First-principles data

GLLB-SC gives PbCdS2O6 in Pm, no. 6 a computed band gap of 4.35 eV.
HSEsol predicts that KLiTe in P4/nmm has a computed band gap of 3.27 eV.
PBE predicts that a sheet of CrTe2 (+0.8% uniaxial strain along a shortest lattice vector) has a computed band gap of 0.00 eV.
GW (G₀W₀@PBE) gives BaSrHf2O6 in P4/mmm, no. 123 a computed band gap of 5.28 eV.
When HfSe2 (phase not stated) is measured, the band gap is 1.13 eV (single crystal, 298 K, indirect, E perpendicular to c, optical transmission). r²SCAN predicts that hafnium diselenide (HfSe2) in I-42d, no. 122 has a computed band gap of 2.28 eV.
Experiment gives SnSSe (alloy, P-3m1) a band gap of 1.59 eV (nanostructure, diffuse reflectance). LDA predicts that SnSSe in P-3m1, no. 164 has a computed band gap of 0.00 eV.
HSE06 predicts that Hf2ZrSSe5 in P3m1, no. 156 (ε_biax = -0.8% in the (0001) plane) has a computed band gap of 0.79 eV.
PBEsol predicts that NdFeS3 in Pm-3m, no. 221 has a computed band gap of 0.00 eV.
HSE06@PBE predicts that Mg4H7F in Amm2, no. 38 (-1.5% [010] uniaxial strain) has a computed band gap of 5.06 eV.
HSE06 gives Sr2RuSnO6 in P4/mmm a computed band gap of 0.00 eV.
Experimentally, unstrained HfO2 (monoclinic, P21/c) has a band gap of 6.0 eV (approximate). LDA predicts that monoclinic HfO2 in P21/c (-4.5% biaxial strain in the (010) plane) has a computed band gap of 3.83 eV.
Experimentally, AuCu3 (Pm-3m) has a band gap of 0 eV (a metal, no gap). LDA predicts that auricupride (AuCu3) has a computed band gap of 0.00 eV.